formula & symmetry & case & functional & remark & volume [Å³/atom] & experimental value \\
\hline
Sn$_{3}$GeO$_{8}$ & C2/m, no. 12 & - & rigid-ion Morse (force field) & - & 11.3 & - \\
Al$_{8}$TaTi$_{3}$ & Imm2, no. 44 & -1% equibiaxial strain in (010) & EAM (force field) & doubtful: it relaxed to a cell whose proportions differ from the given one's by over 8% & 17.0 & - \\
NiAg11Sn3Sb & Pm & - & GGA-PBEsol & - & 17.8 & - \\
Li2FeP2Te6 & P312 & - & GGA-PBE & - & 27.0 & - \\
WZrO$_{5}$ & C2, no. 5 & atomic ordering with C2 symmetry & MACE-MPA-0 (machine-learned potential) & - & 15.1 & - \\
In$_{4}$AsP$_{3}$ & P1, no. 1 & Cm-type order, 42% pairs of dissimilar atoms & GGA-PBE & - & 27.1 & - \\
In$_{4}$Cu$_{7}$Ni & P$\bar{3}$m1, no. 164 & - & r2SCAN meta-GGA & - & 14.6 & - \\
FeNi & Pm$\bar{3}$m, no. 221 & - & GGA-PBE & - & 11.6 & FeNi (P4/mmm): volume 11.49 Å³/atom (diffraction) \\
WSeTe & P3m1, no. 156 & external pressure of 2 GPa & DFT-LDA & - & 21.3 & - \\
CaBa$_{4}$O$_{5}$ & I4/mmm, no. 139 & -1.6% equibiaxial strain in (100) & rigid-ion Morse (force field) & - & 19.1 & - \\
In2Ga2AsSb3 & R3m & - & GGA-PBEsol & - & 30.0 & - \\
BiAlO$_{3}$ & R$\bar{3}$, no. 148 & - & PBE+D3(BJ) & - & 13.9 & - \\
Hf2ZrNbO8 & Pmm2 & +1.2% biaxial strain in the (010) plane & MACE-MPA-0 (machine-learned potential) & - & 11.4 & - \\
CuKH$_{3}$ & I4/mcm, no. 140 & - & PBE+D3(BJ) & - & 11.1 & - \\
Co2PtRuSi4 & Pm & - & PET-OMat-S (machine-learned potential) & - & 13.1 & - \\
Fe$_{3}$LaSi$_{2}$ & P6/mmm, no. 191 & collinear AFM, moments changing sign from one (0001) plane to the next & GGA-PBE & - & 15.0 & - \\
CdZnGa4O8 & F-43m & - & MACE-MPA-0+D3(BJ) (machine-learned potential) & - & 11.1 & - \\
Hf$_{2}$SrBaO$_{6}$ & P4/mmm, no. 123 & uniaxial [001] strain of -1% & GGA-PBEsol & - & 14.0 & - \\
Sn$_{3}$Ge$_{2}$Pb$_{9}$ & R3m, no. 160 & - & GGA-PBE & - & 39.3 & - \\
SnGeSi$_{2}$O$_{8}$ & Pmmm, no. 47 & - & PET-MAD-S 1.6 (machine-learned potential) & - & 9.3 & - \\
GeSiO$_{4}$ & Cmmm, no. 65 & uniaxial [001] strain of +2.4% & rigid-ion Morse (force field) & - & 8.9 & - \\
CrB-type HfAl & Cmcm & at 15 GPa & PET-OMAD-S (machine-learned potential) & - & 16.6 & - \\
GaInO$_{3}$ & R32, no. 155 & +3% equibiaxial strain in (10$\bar{1}$0) & GGA-PBEsol & - & 11.6 & unstrained GaInO3 (P63/mmc): volume 11.42 Å³/atom (diffraction) \\
InYN$_{2}$ & R$\bar{3}$m, no. 166 & - & rev-vdW-DF2 & - & 13.8 & - \\